Calculated properties

Lu2Sn2O7 (space group Fd-3m) / r2SCAN+rVV10 / energy of formation: -2.87 eV/atom
θ-Fe$_4$Al$_{13}$ / DFT-r2SCAN / volume: 14.1 Å³/atom
HfV2O6 (space group P42/mnm) / r2SCAN+U / largest atomic moment: 0.84 μB / magnetisation: 0.24 T / lead of parallel spins over the best other order: 11 meV per magnetic atom
tetragonal V$_2$Ga$_5$ (space group P4/mbm, no. 127) / r2SCAN+rVV10 / largest atomic moment: 1.70 μB / magnetisation: 0.00 T / size of the spin polarisation at Fermi level: 0.00 % / lead of parallel spins over the best other order: -113.2 meV per magnetic atom
trigonal La$_2$TeI$_2$ (space group P$\bar{3}$m1, no. 164), (0001) face / r2SCAN+rVV10 / surface energy: 0.10 J/m2
LiBi3Si2O9 (space group P21/c) / DFT-r2SCAN / electronic permittivity by r2SCAN: 3.93
trigonal Ba$_7$Nb$_4$MoO$_{20}$ (space group P3m1, no. 156) / DFT-HSE06 / volume: 15.5 Å³/atom
tetragonal Ba$_2$CuHgO$_4$ (space group P4/mmm, no. 123), (102) face / DFT-r2SCAN / surface energy: 0.71 J/m2
rhombohedral Gd$_2$PdAl$_6$Si$_4$ (space group R$\bar{3}$m, no. 166) / DFT-r2SCAN / density: 4.54 g/cm³ / energy above competing phases: -10 meV/atom / cohesive energy: 4.52 eV/atom / states at Fermi level: 0.24 per eV per atom
Al4SiC4 (space group Pnma) / DFT-r2SCAN / density-of-states mass of the electrons: 0.66 mₑ / density-of-states mass of the holes: 2.84 mₑ / electrons' least distance to the next band, among the states near their edge: 0.00 eV / electron mass in the lightest direction: 0.26 mₑ / electron mass in the heaviest direction: 0.55 mₑ / distance from the electrons' edge to the other spin's: 0.00 eV
SiSeS (space group P21/c), I on Se's site / r2SCAN+rVV10, against HSE06's band edges / defect's donor level, below the conduction-band bottom: 1.48 eV / defect's acceptor level, above the valence-band top: 2.22 eV / defect's deepest level, from the nearer band edge: 1.48 eV
tetragonal Sc$_3$Os$_2$Tl (space group P4/mmm, no. 123) / DFT-r2SCAN / density: 10.74 g/cm³ / energy above competing phases: 6 meV/atom / cohesive energy: 5.53 eV/atom / states at Fermi level: 0.42 per eV per atom
monoclinic Cs$_4$TlBi$_3$ (space group P2$_1$/c, no. 14) / r2SCAN+rVV10 / shear modulus: 7 GPa / Young's modulus: 17 GPa
AuFe₃N (space group Pm-3m), (100) facet / DFT-r2SCAN / surface energy: 1.59 J/m2
trigonal BiCo$_2$O$_6$ (space group P$\bar{3}$1m, no. 162) / DFT-r2SCAN / shear modulus: 87 GPa / Young's modulus: 213 GPa
orthorhombic MgB$_2$C$_2$ (space group Ibam, no. 72), (001) face / DFT-r2SCAN / ionization energy: 2.30 eV
rhombohedral CdInPS (space group R3m, no. 160), Mo replacing In / the study of a defect in HSE06 (with r2SCAN+rVV10's lattice and size correction) / defect's donor level by HSE06, below the conduction-band bottom: 0.19 eV / defect's deepest level by HSE06, from the nearer band edge: 0.19 eV
hexagonal ScHf$_5$ (space group P$\bar{6}$2m, no. 189), (10$\bar{1}$0) face / DFT-r2SCAN (remark: on the ScHf side of (10−10), next to Hf and Sc) / energy of H2's fragments side by side in r2SCAN: -1.54 eV
Ca5Al9 (space group R-3m), interstitial N / DFT-r2SCAN / binding energy of one added N atom: 1.67 eV / volume that one added N atom takes up: -2.8 Å³ / change of the cell's net moment with one N atom added: 0.00 μB
orthorhombic Y$_2$Ni$_2$Ga (space group Immm, no. 71), (001) face, spin polarization neglected / DFT-r2SCAN / work function: 2.40 eV
LaPN2 (space group C2/c) / derived from HSE06, and from the study of doping limits (r2SCAN, against HSE06's band edges) / span between the two doping limits: 1.30 eV
Mg2ZnS3 (space group Cc) / r2SCAN+rVV10 / net moment: 0.00 μB/atom
orthorhombic Cu$_3$SbSe$_3$ (space group Pnma, no. 62) / r2SCANh / calculated band gap: 1.35 eV; vs lab value: band gap = 0.95 eV (powder, 295 K, optical absorption edge)
tetragonal Hg$_4$CdTeSe$_4$ (space group I$\bar{4}$m2, no. 119) / DFT-HSE06 / net moment: 0.00 μB/atom